DFT results

We ran SCAN on CdZnSSe (Cm, no. 8) and found that its hole mass (harmonic mean over directions) is 0.364 m_e. When a sheet of InSe is calculated with DFT (r2SCAN), the electron affinity is 3.60 eV. When 2H-CuAlO₂ (P6₃/mmc, no. 194) is calculated with SevenNet-l3i5 (machine-learned potential), the lowest optical phonon at the zone centre (negative if imaginary) is 71.12 cm⁻¹. When HfGe₂TiO₈ (Pmm2, no. 25) is calculated with DFT-PBEsol, the density is 6.207 g/cm³, the mean distance to the nearest neighbour is 1.878 Å, the lattice constant a is 3.042 Å, the lattice constant b is 3.670 Å, the lattice constant c is 11.97 Å and the mean distance from the Ge site to its 4 nearest neighbours is 1.876 Å. When Nb₃MoN₄ (Pmm2, no. 25) (uniaxially strained by +4.5% along [010], zero transverse strain) is calculated with DFT (r2SCAN), the density of states within about 0.2 eV of the Fermi level is 0.304 states/eV per atom, the energy relative to the unstrained cell is 48.47 meV/atom and the uniaxial stress, positive in tension is 31.23 GPa. When KB3C5 (Amm2) is calculated with SevenNet-l3i5 (machine-learned potential), the bulk modulus is 86 GPa. When InScN2 (P3m1) is calculated with LAK (remark: without LO-TO splitting), the highest zone-center phonon is 578 cm-1. Experiment gives unstrained MnO2 (rutile, P42/mnm) an ordered moment of 2.34 μB (for Mn, neutron scattering). When MnO₂ (P4₂nm, no. 102) (+3% isotropic strain within the (001) plane) is calculated with DFT (r2SCAN), the largest spin moment on one atom is 2.710 μB and the mean in-plane stress, positive in tension is 11.78 GPa. As measured, GaAl2N3 (alloy, P63mc) has a band gap of 4.87 eV (film, optical transmittance and reflectance). When GaAl₂N₃ (Pm, no. 6) is calculated with HSE06@PBE, the calculated band gap is 4.32 eV. We ran DFT-PBEsol on Sc₄InN₅ (Immm, no. 71) (uniaxially strained by +2.4% along [001], zero transverse strain) and found that its electron effective mass is 0.30 m_e. We ran optB88-vdW on CdZn₅S₃Se₃ (P3m1, no. 156) and found that its hole mass (harmonic mean over directions) is 0.301 m_e. When InGaZnO₄ (R3m, no. 160) is calculated with PBEsol+D3(BJ) (remark: without LO-TO splitting), the highest zone-center phonon is 641 cm-1.